DFT results

formula  space group  system  theory  remark  calculated band gap [eV]  observed
Al$_{2}$TeO$_{6}$  P-31m  -  HSE03  -  3.49  -
TiReCo$_{4}$  F-43m  with the lattice vectors of TiMnCo$_{4}$  r2SCAN meta-GGA  -  0.00  -
C$_{5}$H$_{4}$N$_{2}$O$_{2}$  P2$_{1}$/m  under 2 GPa  HISS  -  4.82  -
CuMgAlSe3  Cm  on the lattice of CuCdAlSe3  DFT (PBEsol)  -  0.59  -
C$_{16}$H$_{4}$F$_{6}$P$_{2}$Se$_{2}$  P-1  under 1.5 GPa  HSE12  -  2.07  -
Ni$_{5}$Co$_{2}$Sn  I4/mmm  under 10 GPa  PBEsol+DMFT  -  0.00  -
ordered K0.25Rb0.75LiTe  No. 42  -  evGW0@r2SCAN  -  3.87  -
Zr$_{2}$IrNi  Amm2  with the lattice vectors of Zr$_{2}$CoNi  DFT (PBEsol)  -  0.00  -
Rb$_{2}$CuBr$_{7}$  I4/mmm  -  DFT (PBEsol)  -  0.36  -
Pb3ZrTiSnO9  Cm  -  HSE06 hybrid DFT  -  3.68  -
TiVMoGa$_{4}$  I-4m2  -  HSE06 hybrid DFT  -  0.00  -
AsCl$_{5}$  P6$_{3}$/mmc  with the lattice vectors of SbCl$_{5}$  HSE06+D3  -  2.89  -
BaRuO$_{4}$  I4$_{1}$/a  -  PBEsol+DMFT  not the ground state  0.35  -
Pd$_{5}$Li$_{2}$Sb  I4/mmm  -  DFT (PBEsol)  -  0.00  -
BaAl$_{2}$GeO$_{6}$  R-3  -  DFT-LDA  -  3.77  -
Co$_{3}$Ag$_{2}$Cu  C2/m  -  vdW-DF-cx  -  0.00  -
CuNi$_{2}$AuIn$_{2}$  Cmmm  +1.5% [001] uniaxial strain  DFT (PBEsol)  -  0.00  -
AuZnAs  P6$_{3}$mc  -  WC  -  0.00  -
YNiAg  Pmma  -  r2SCAN meta-GGA  -  0.00  -
W$_{7}$Ge  I4/mmm  -  WC  -  0.00  -
Mn$_{3}$Ir  Pm-3m  -  r2SCAN+SOC  -  0.00  band gap 0 eV (L12 (AuCu3 type), metallic, no gap)
CaTiP2O8  C2/m, no. 12  +3.6% biaxial strain parallel to (100)  DFT (PBEsol)  -  2.30  -
perovskite LaNiO$_{3}$  R-3c  +2.4% [1-100] uniaxial strain  r2SCAN+SOC  -  0.00  unstrained LaNiO3 (R-3c): band gap 0 eV (a metal, no gap)
Ba2CaB2Se6  C2/m  -  HSE06 hybrid DFT  -  2.61  -
InGa$_{4}$P$_{3}$Sb$_{2}$  Imm2  +1.6% [001] uniaxial strain  PBEsol0  doubtful: the k-points may have missed a band edge, or a crossing of bands  1.27  -
Zr4WN5  R-3m  -  r2SCAN meta-GGA  -  0.00  -
Ta$_{5}$Nb$_{4}$  Fmmm  -2.25% [010] uniaxial strain  r2SCAN+SOC  -  0.00  -
Cd$_{2}$Mg$_{3}$S$_{3}$Se$_{2}$  Imm2  (010) plane strained biaxially by -0.8%  HSE06 hybrid DFT  -  2.81  -
C$_{4}$H$_{7}$BrINTe$_{2}$  Cc  under 3 GPa  r2SCAN+D4  -  1.59  -
ScAlSi$_{2}$  P-3m1  -  HSE06 hybrid DFT  -  0.00  -
Ag$_{2}$HgGeSe$_{4}$  Pmn2$_{1}$  -  HSE06 hybrid DFT  -  0.59  -
Pb$_{8}$Cd$_{2}$SeS$_{5}$Te$_{4}$  Cm  -  HSE06 hybrid DFT  -  0.96  -